First-principles data

Task: estimate the DFT-r2SCAN result for calcium magnesium iron hydride (CaMgFeH6) [F-43m].
Answer: lattice parameter along the a axis 6.685 angstrom

Task: estimate the DFT-PBEsol result for a C atom occupying a N lattice site (next to 2 Al and 2 In) in indium gallium aluminum nitride (In2Ga2AlN5) [Imm2] (dopant: C, 20%).
Answer: lattice parameter along the a axis 3.271 angstrom, cell parameter along the b axis 16.57 angstrom, unit-cell parameter c 4.783 angstrom, doped-site bond distance d_avg, averaged over the 4 nearest neighbours 2.076 angstrom and atomic volume change ΔΩ/Ω0 2.490 %

Q: What does DFT-r2SCAN give for Sn2Si3Ge5 [Imm2]?
A: The lattice parameter along the a axis is 4.075 angstrom, the cell parameter along the b axis is 20.45 angstrom and the unit-cell parameter c is 5.757 angstrom.

Q: What does DFT-PBEsol give for InGa3As2Sb2 [Cm]?
A: The lattice parameter along the a axis is 14.05 angstrom, the cell parameter along the b axis is 4.241 angstrom, the unit-cell parameter c is 7.337 angstrom, the mass density is 5.532 g cm⁻³, the mean distance to the closest neighbouring atom is 2.526 angstrom and the conventional unit-cell parameter β is 99.92 deg.

Task: estimate the DFT-r2SCAN result for a Bi atom occupying a Ge lattice site in W3Ta2Ge2Si8 [Fmm2] (dopant: Bi, 16.7%).
Answer: lattice parameter along the a axis 4.638 angstrom, cell parameter along the b axis 23.16 angstrom, unit-cell parameter c 8.040 angstrom, doped-site bond distance d_avg, averaged over the 10 nearest neighbours 2.769 angstrom and atomic volume change ΔΩ/Ω0 1.736 %

Task: estimate the rev-vdW-DF2 result for a Sc atom occupying a W lattice site in tungsten molybdenum selenide (WMoSe4) [P-6m2] (sublattice concentration 1/4).
Answer: lattice parameter along the a axis 3.348 angstrom, unit-cell parameter c 12.92 angstrom, doped-site bond distance d_avg, averaged over the 6 nearest neighbours 2.619 angstrom and atomic volume change ΔΩ/Ω0 1.743 %

In the lab, Fe3Ga (Fm-3m) shows a = 5.812 Å.
Task: estimate the DFT-PBEsol result for D03 Fe3Ga [Fm-3m].
Answer: lattice parameter along the a axis 5.697 angstrom, mass density 8.522 g cm⁻³, mean distance to the closest neighbouring atom 2.467 angstrom and smallest interatomic separation 2.467 angstrom

Q: What does r2SCAN+D3(BJ) give for a S atom occupying a Se lattice site (site 1 of 2) in α-gold monoselenide (sublattice concentration 1/12)?
A: The lattice parameter along the a axis is 12.23 angstrom, the cell parameter along the b axis is 3.707 angstrom, the unit-cell parameter c is 8.429 angstrom, the doped-site bond distance d_avg, averaged over the 3 nearest neighbours is 2.370 angstrom and the atomic volume change ΔΩ/Ω0 is -0.707 %.

Q: What does DFT-PBEsol give for a Fe atom occupying a Zn lattice site in magnesium zinc oxide (MgZnO2) [P3m1] (sublattice concentration 1/9)?
A: The lattice parameter along the a axis is 3.271 angstrom, the unit-cell parameter c is 5.131 angstrom, the doped-site bond distance d_avg, averaged over the 4 nearest neighbours is 1.972 angstrom and the atomic volume change ΔΩ/Ω0 is 0.275 %.

Task: estimate the DFT-PBEsol result for a K atom occupying a Cs lattice site in cesium lanthanum silicide (CsLaSi4) [C222_1] (dopant: K, 25%).
Answer: lattice parameter along the a axis 9.203 angstrom, cell parameter along the b axis 9.512 angstrom, unit-cell parameter c 6.440 angstrom, doped-site bond distance d_avg, averaged over the 20 nearest neighbours 3.672 angstrom and atomic volume change ΔΩ/Ω0 -1.453 %

Q: What does rev-vdW-DF2 give for a Zr atom occupying a Bi lattice site (site 1 of 2) in GeBi2Sb2Te7 [P3m1] (dopant: Zr, 16.7%)?
A: The lattice parameter along the a axis is 4.349 angstrom, the unit-cell parameter c is 23.66 angstrom, the doped-site bond distance d_avg, averaged over the 6 nearest neighbours is 2.951 angstrom and the atomic volume change ΔΩ/Ω0 is -0.540 %.

Measurements on YbH2 (Pnma) find a = 5.875, b = 3.565, c = 6.781 Å (diffraction, on the paper's own axes).
Q: What does DFT-PBEsol give for ytterbium dihydride (YbH2) [Pnma]?
A: The lattice parameter along the a axis is 5.628 angstrom, the cell parameter along the b axis is 3.480 angstrom and the unit-cell parameter c is 6.555 angstrom.